Calculated properties

* GaTi4N3 (P63/mmc): r2SCAN, from the optical spectrum conduction-electron plasma energy 1.71 eV
* Nd2BiO2 (#139), wavelength: 633, thickness: 10: PBEsol, from the optical spectrum conduction-electron plasma energy 4.29 eV
* BaY2O2 (#139): r2SCAN+rVV10, from the optical spectrum conduction-electron plasma energy 1.85 eV
* V3Sn (Cmcm), wavelength: 555, thickness: 200: PBEsol, from the optical spectrum conduction-electron plasma energy 2.95 eV
* IrAl3 (#194), wavelength: 633, thickness: 10: r2SCAN, from the optical spectrum conduction-electron plasma energy 3.41 eV
* Hf3AlC2 MAX phase (P63/mmc): r2SCAN, from the optical spectrum conduction-electron plasma energy 3.71 eV
* Nd2Cu2Cd (#65), wavelength: 633, thickness: 10: PBEsol, from the optical spectrum conduction-electron plasma energy 3.76 eV
* Nd4AsTe3 (#65), wavelength: 800, thickness: 10: PBEsol, from the optical spectrum conduction-electron plasma energy 3.57 eV
* Y6TaO12 (R-3): r2SCAN, from the optical spectrum conduction-electron plasma energy 0.72 eV
* AlNb3N4 (#221): r2SCAN, from the optical spectrum conduction-electron plasma energy 8.26 eV
* HoMn2PN (#63): r2SCAN, from the optical spectrum conduction-electron plasma energy 2.30 eV
* NbPtGe (#62): r2SCAN, from the optical spectrum conduction-electron plasma energy 2.73 eV
* Pt5B2 (#15): r2SCAN, from the optical spectrum conduction-electron plasma energy 5.15 eV
* Sr5Al6 (#187): r2SCAN, from the optical spectrum conduction-electron plasma energy 2.43 eV
* Nb2Cr2C3 (C2/m): r2SCAN, from the optical spectrum conduction-electron plasma energy 2.71 eV
* Sr2Nb5O9 (#123): r2SCAN+rVV10, from the optical spectrum conduction-electron plasma energy 3.12 eV
* PrSbTe (#129): r2SCAN, from the optical spectrum conduction-electron plasma energy 4.16 eV
* HfSb2 (hafnium diantimonide) (#129): r2SCAN, from the optical spectrum conduction-electron plasma energy 4.42 eV
* CsPd2Sb (P63/mmc): r2SCAN+rVV10, from the optical spectrum conduction-electron plasma energy 4.63 eV
* L21 Co2MnGa: r2SCAN, from the optical spectrum conduction-electron plasma energy 3.28 eV
* Mg3TiNi2 (Fd-3m): r2SCAN, from the optical spectrum conduction-electron plasma energy 2.67 eV
* ScHf6N (#15): r2SCAN, from the optical spectrum conduction-electron plasma energy 2.10 eV
* ZrPd2 (I4/mmm): r2SCAN+rVV10, from the optical spectrum conduction-electron plasma energy 4.56 eV
* B2 nickel monosilicide (#221): r2SCAN, from the optical spectrum conduction-electron plasma energy 5.88 eV [expt.: NiSi (Pnma): plasma energy 3.8 eV (Drude fit to optical constants)]